Simulation summary

## trigonal Hf2SSe3 [P3m1], uniaxially strained by +2.4% along [11-20], zero transverse strain
LDA results
calculated min. direct gap: 0.984 eV
experiment: unstrained Hf2SSe3 (alloy, P-3m1): band gap = 1.35 eV (300 K, optical absorption edge)

## K2O6BrCl [R3m], +2.4% uniaxial strain along [1-100]
HSEsol results
calculated min. direct gap: 5.834 eV